PBEsol run on CdZn5SeTe5 (P3m1), +1.6% biaxial strain in the (11-20) plane finished: calculated minimum direct band gap = 0.274 eV
PBE0@PBE run on BaH2 (P63/mmc) finished: calculated minimum direct band gap = 4.405 eV
AM05 run on Ge3Si (R3m) finished: calculated minimum direct band gap = 0.355 eV
HSE06@PBE run on O5 Ta2 (Cmmm, #65) finished: calculated minimum direct band gap = 4.558 eV; vs lab value: O5 Ta2 (Amm2): band gap = 4.0 eV (powder, diffuse reflectance)
rev-vdW-DF2 run on Bi4 Cd1 Te7 (P3̄m1, #164), on the lattice of GeBi4Te7 finished: calculated minimum direct band gap = 0.325 eV
GW (G0W0@PBE) run on ordered In₀.₅Ga₀.₅N (P3m1, #156) finished: calculated minimum direct band gap = 0.788 eV; vs lab value: In0.5Ga0.5N (alloy, wurtzite, P63mc): band gap = 1.75 eV (film, 295 K, optical absorption)
r2SCAN run on Sn3N4 (P63) finished: calculated minimum direct band gap = 0.556 eV; vs lab value: Sn3N4 (γ, spinel, Fd-3m): band gap = 1.55 eV
PBEsol run on zinc blende GaN (F4̄3m, #216), +2.4% biaxial strain in the (001) plane, other dimensions held finished: calculated minimum direct band gap = 1.354 eV; vs lab value: unstrained GaN (zincblende, F-43m): band gap = 3.3 eV (extrapolated to 0 K)
r2SCAN run on wurtzite AlN (P63mc) finished: calculated minimum direct band gap = 4.933 eV; vs lab value: band gap = 6.2 eV (2H, 300 K)
PBEsol run on Cs1 F6 Ti1 Tl1 (P3m1, #156) finished: calculated minimum direct band gap = 4.216 eV
SCAN run on ordered ZrS₀.₅Se₁.₅ (P3̄m1, #164) finished: calculated minimum direct band gap = 1.175 eV
rev-vdW-DF2 run on Hf4SSe7 (Cm), +2.4% biaxial strain in the (100) plane finished: calculated minimum direct band gap = 0.537 eV
BLYP+U run on Y2SnSiO7 (Cm), on the lattice of Y2GeSiO7 finished: calculated minimum direct band gap = 3.929 eV
HSE06@PBE run on Al1 Ca2 O6 Ta1 (I4/m, #87), -3% uniaxial strain along [100], other dimensions held finished: calculated minimum direct band gap = 5.994 eV
HSEsol run on Mo1 S4 Sn1 (P6̄m2, #187) finished: calculated minimum direct band gap = 1.461 eV
GW (G0W0@PBE) run on Ga1 N4 Sc1 Y2 (P4̄2m, #111) finished: calculated minimum direct band gap = 1.264 eV
TASK run on Li2ClI (R-3m), -1.2% biaxial strain in the (10-10) plane finished: calculated minimum direct band gap = 5.775 eV
PBEsol run on Au1 F6 Li1 (R3̄, #148) finished: calculated minimum direct band gap = 2.157 eV
GW (G0W0@PBEsol) run on C2 Si1 Ti1 (P6₃mc, #186), +3% biaxial strain in the (0001) plane finished: calculated minimum direct band gap = 1.843 eV
HSE06 run on GaSbSe3, sheet finished: calculated minimum direct band gap = 1.648 eV
rev-vdW-DF2 run on Cd1 S1 (P6₃/mmc, #194) finished: calculated minimum direct band gap = 0.516 eV; vs lab value: Cd1 S1 (P63mc): band gap = 2.42 eV
GW (G0W0@LDA) run on GaInP2 (P3m1) finished: calculated minimum direct band gap = 1.269 eV; vs lab value: Ga0.5In0.5P (alloy, F-43m): band gap = 1.9 eV (298 K, direct, random alloy (disordered Ga/In))
HSE06+D3(BJ)-ATM run on HfZrO4 (I-4m2), +3% shear strain between [110] and [001] finished: calculated minimum direct band gap = 5.945 eV
LDA run on C9 Ge5 Si1 Sn3 (P31m, #157), -1% biaxial strain in the (0001) plane finished: calculated minimum direct band gap = 1.935 eV
HSE06@PBE run on ordered Mo₀.₇₅W₀.₂₅S₂ (Pmm2, #25), -0.8% biaxial strain in the (010) plane finished: calculated minimum direct band gap = 1.854 eV
GLLB-SC run on Hf1 S2 Se2 Sn1 (P3m1, #156), -4.5% biaxial strain in the (0001) plane finished: calculated minimum direct band gap = 1.477 eV
PBE0@PBE run on W3MoS5Se3 (Pm), at 8 GPa finished: calculated minimum direct band gap = 2.202 eV
GW (G0W0@LDA) run on Mg2SSe (P-4m2), -2% biaxial strain in the (001) plane finished: calculated minimum direct band gap = 4.061 eV
SCAN run on Li2SbNbO6 (P4/mmm) finished: calculated minimum direct band gap = 2.555 eV
HSE06@PBE run on InGaAlN3 (Cc) finished: calculated minimum direct band gap = 2.886 eV
PBEsol run on O2 Si1 (P6₄22, #181), +0.5% uniaxial strain along [11-20] finished: calculated minimum direct band gap = 5.724 eV; vs lab value: unstrained O2 Si1 (P42/mnm): optical gap = 8.75 eV (single crystal, 290 K, optical absorption threshold)
r2SCAN run on ordered Mg₀.₅Zn₀.₅O (Cmmm, #65), +1.6% biaxial strain in the (001) plane finished: calculated minimum direct band gap = 2.555 eV; vs lab value: Mg0.5Zn0.5O (alloy, P63mc): band gap = 4.5 eV (film)